rhombohedral In2CO (space group R-3m) by HSE06 -> elastic constant C33 261.1 GPa, elastic constant C44 37.36 GPa, Poisson's ratio (Voigt–Reuss–Hill average) 0.349, v_L (polycrystal) 5.277 km s⁻¹, shear sound speed (polycrystalline) 2.538 km s⁻¹, elastic-constant Debye temperature T_D 347.3 K
tetragonal Sc3PtNi2 (space group P4/mmm) by r2SCAN+rVV10 -> volume 16.1 A^3/atom
trigonal BSeF (space group P3m1) by LDA (remark: doubtful) -> effective mass of electrons 0.39 m₀
orthorhombic SnHg3Se2Te2 (space group Fmm2) by MACE-MPA-0 (machine-learned potential) -> G_Hill 5.13 GPa, modulus of elasticity (Hill average) 13.86 GPa, Poisson's ratio (Voigt–Reuss–Hill average) 0.352, v_L (polycrystal) 1.635 km s⁻¹, shear sound speed (polycrystalline) 0.782 km s⁻¹, elastic-constant Debye temperature T_D 86.15 K
monoclinic SbNSe (space group P21/c) by HSE06+D3(BJ) (remark: doubtful: the cell isn't fully relaxed) -> ΔH_f -0.03 eV atom⁻¹
cubic MgHfPtZn (space group F-43m), -1.5% biaxial strain in the (001) plane by PBEsol -> electronic density of states near the Fermi level (within about 0.2 eV) 0.438 states/eV per atom, Fermi velocity averaged over the Fermi surface 4.197 10⁵ m/s, E_strained − E_unstrained 2.124 meV atom⁻¹, mean in-plane normal stress in the tension-positive convention -1.457 GPa
Ba4MgAl (space group P4/mmm), on the lattice of Ba4MgIn by r2SCAN -> lowest optical-branch frequency at the BZ center (negative for an imaginary mode) 24.05 cm-1
orthorhombic La2Br4ICl (space group Amm2), +2.4% shear strain between [010] and [100] by r2SCAN -> total (electronic + ionic) dielectric constant 8.8
tetragonal PtPdSn4 (space group P4/mmm) by HSE06 -> lowest optical-branch frequency at the BZ center (negative for an imaginary mode) 67.01 cm-1
MgBeSn2P2As2 (space group P1), +2% biaxial strain in the (001) plane by PET-OMat-S (machine-learned potential) (remark: without LO-TO splitting) -> highest Γ-point phonon frequency 499 cm-1
orthorhombic Sr3BrCl5 (space group Amm2) by PBEsol -> effective mass of electrons 0.55 m₀
hexagonal LiTaTe2 (space group P63/mmc) by LAK -> m_h* (harmonic average over directions) 0.808 m₀
hexagonal TeAsCl (space group P63mc), -1.2% uniaxial strain along [1-100] by HSE06+D3 (remark: without LO-TO splitting) -> highest Γ-point phonon frequency 271 cm-1
orthorhombic Al5N2As3 (space group Imm2) by r2SCAN -> electronic density of states near the Fermi level (within about 0.2 eV) 0.040 states/eV per atom
tetragonal MoRuNi2 (space group I-4m2) by MACE-MPA-0 (machine-learned potential) -> lowest optical-branch frequency at the BZ center (negative for an imaginary mode) 135.2 cm-1
MgCdHgS3 (space group Imm2) by PET-MAD-S 1.6 (machine-learned potential) -> lowest optical-branch frequency at the BZ center (negative for an imaginary mode) 32.82 cm-1, average lattice thermal conductivity at room temperature 1.996 W/(m K), mean κ_lat of the monoisotopic crystal at room temperature 2.051 W/(m K)
monoclinic BaAgI2Br (space group C2) by evGW0@r2SCAN -> theoretical lowest direct bandgap 4.827 eV
monoclinic Nb6C2ON3 (space group Cm), +1.2% biaxial strain in the (001) plane by PBEsol -> volume 11.7 A^3/atom
Pt8Pd2ZnHg (space group I4/mmm), on the lattice of Pt8Ni2ZnHg by r2SCAN -> lowest optical-branch frequency at the BZ center (negative for an imaginary mode) 52.39 cm-1
orthorhombic BaSrMg2SeS3 (space group Pmm2) by r2SCAN+D3(BJ) -> volume 24.8 A^3/atom
tetragonal TiPtNiZn (space group I-4m2), -1.5% uniaxial strain along [100] by PBEsol (remark: without LO-TO splitting) -> highest Γ-point phonon frequency 283 cm-1
tetragonal ordered Mg0.25Hg0.75Te (space group I-42m) by PET-OMAD-S (machine-learned potential) (remark: without LO-TO splitting) -> highest Γ-point phonon frequency 235 cm-1
tetragonal Y3Au2Ge (space group P4/mmm) by HSE06 -> electronic density of states near the Fermi level (within about 0.2 eV) 0.469 states/eV per atom
tetragonal Ti2NbN3 (space group I4/mmm) by PET-OMAD-S (machine-learned potential) -> bulk modulus B_0 259 GPa
anatase (TiO2), +1.5% uniaxial strain along [100] by DD-PBE0 -> theoretical lowest direct bandgap 3.883 eV; vs expt.: unstrained TiO2 (anatase, I41/amd): smallest direct gap = 3.98 eV (experiment quoted from earlier work)
trigonal W3VSi2C6 (space group P3m1), at 2.5 GPa by PBEsol (remark: without LO-TO splitting) -> highest Γ-point phonon frequency 781 cm-1
orthorhombic K2TlCl3 (space group Immm) by HSE06 (remark: without LO-TO splitting) -> highest Γ-point phonon frequency 134 cm-1
tetragonal CaGeP2 (space group I-42d) by LDA (remark: doubtful: it includes the strain energy of another functional's geometry) -> ΔH_f -0.54 eV atom⁻¹
cubic Ag4Cu4BiSb3 (space group P-43m) by PBEsol+D3(BJ) (remark: doubtful: it includes the strain energy of another functional's geometry) -> ΔE_mix vs. F-43m AgCuSb and F-43m AgCuBi 1.151 meV atom⁻¹
rhombohedral LaFeO3, +1.2% biaxial strain in the (0001) plane by vdW-DF-C09 -> magnetic moment 0.73 μB per atom; vs expt.: unstrained LaFeO3 (orthorhombic perovskite, Pnma): saturation moment per atom = 0.0088 μB (single crystal, in a saturating field, weak ferromagnetic moment of canted antiferromagnet)
orthorhombic Sc4PdAu3Ag4 (space group Imm2) by SevenNet-l3i5 (machine-learned potential) -> shear sound speed (polycrystalline) 1.712 km s⁻¹, elastic-constant Debye temperature T_D 216.6 K
tetragonal SrPdSn3 (space group I4mm) by HSE06 -> electronic density of states near the Fermi level (within about 0.2 eV) 0.268 states/eV per atom